Computed values

InGaPSb (space group Cm) by r²SCAN → DOS near EF (about ±0.4 eV) 0.058 states/eV per atom, ω_max(Γ) of the simulation cell 318.7 cm⁻¹
Ga4Se3S (space group P3m1), neutral S vacancy, under -2.4% of biaxial strain in the (0001) plane, 32-atom cell by PBE+D3(BJ) → average outward movement of the atoms coordinating the defect site -0.190 Å, largest displacement of a host atom 0.192 Å
NbW₂S₆ (space group Cm), 2D form, 2 layers by PBE → DOS near EF (about ±0.2 eV) 0.390 states/eV per atom
Sn6SiGe3 (space group Pm) by PBE (remark: doubtful: it includes the strain energy of another functional's geometry) → Sn₃Ge₂–Sn₃Si₂ mixing energy (Cm endmembers as reference) 1.850 meV/atom
PtNiAl₂ (space group I4/mmm), (100) face, 6.2 Å film by r²SCAN → specific surface energy 1.48 J/m²
AgCd, (11-20) film, about 8 Å thick, with Au for the outermost Ag by revPBE → DOS near EF (about ±0.2 eV) 0.409 states/eV per atom
RbAu5 (space group P6/mmm) by r²SCAN (remark: doubtful: the k-mesh, or the interpolation on it, may be too coarse) → cell volume per atom 22.1 A^3/atom [lab value: volume = 21.29 Å³/atom (diffraction)]
Ga₂SbBi (space group I-42d), tin-on-bismuth substitution, 1 in 8 by PBE → a-axis length 6.309 Å, lattice constant c 12.65 Å, average nearest-neighbor distance at the 4-coordinate dopant site 2.671 Å, relative change in volume per atom -0.722 %
ZrPtS₂Se₂ (space group Pm), 2D form, 1 layer by LDA → calculated min. direct gap 0.828 eV
Ni₃In₂Bi₂ (space group C2/m), (110) face, 11.9 Å film by PBE → DOS near EF (about ±0.2 eV) 0.576 states/eV per atom
InGaB6N4P4 (space group Cm) by PBEsol → density 3.862 g cm⁻³, mean NN distance 1.682 Å, a-axis length 12.61 Å, b-axis length 2.895 Å, lattice constant c 10.13 Å, lattice parameter β (conventional cell) 92.81 degrees
costibite CoSbS (space group Pmn21), (010) surface, 9.7 Å film by PBE → mean NN distance 2.304 Å, z_max − z_min of the slab's atomic positions 9.259 Å, closest atom–atom distance 2.146 Å
GaAl₂N₃ (space group Cmc2₁), neutral aluminum on the gallium site, 48-atom cell, from the pure elements by optB88-vdW (remark: doubtful: it includes the strain energy of another functional's geometry) → E_f -2.23 eV
rhombohedral LaAlO₃ by LDA → static dielectric constant κ 25.3 [lab value: static permittivity = 23.4 (rhombohedral perovskite, ceramic, 298 K, microwave frequency)]
Na₂PdC₂ (space group P-3m1), (11-20) face, 4.5 Å film by r²SCAN → specific surface energy 0.47 J/m²
rock salt ZrN by PET-MAD-S 1.6 (machine-learned potential) → formation enthalpy -1.98 eV atom⁻¹ [lab value: formation enthalpy = -365.3 kJ/mol, or -1.8928 eV/atom (298.15 K)]
GeSiO₄ (space group Cmmm), (010) face, 6.2 Å film by PBE → VBM depth below vacuum 7.96 eV
SnGe (space group P-3m1) by rev-vdW-DF2 → DOS near EF (about ±0.4 eV) 0.493 states/eV per atom
ScBN₂ (space group C2/m), (001) face, 9.8 Å film by PBE → vacuum work function 4.32 eV
Ni₂GeSi (space group Pmm2), (110) face, 6.8 Å film by LDA → calculated band gap 0.00 eV
Li₂AgAuO₂ (space group Fmmm) by PBE0 → calculated band gap 3.01 eV
ZrNi5 (space group F-43m), neutral Zr vacancy, 24-atom cell by r²SCAN (remark: doubtful) → DOS near EF (about ±0.4 eV) 1.270 states/eV per atom
BaCuCoAs2 (space group I-4m2) by PBE → net spin moment 0.16 μ_B/atom
PbSiGe₂ (space group R3m), (11-20) face, 6.3 Å film by PBEsol → specific surface energy 0.66 J/m²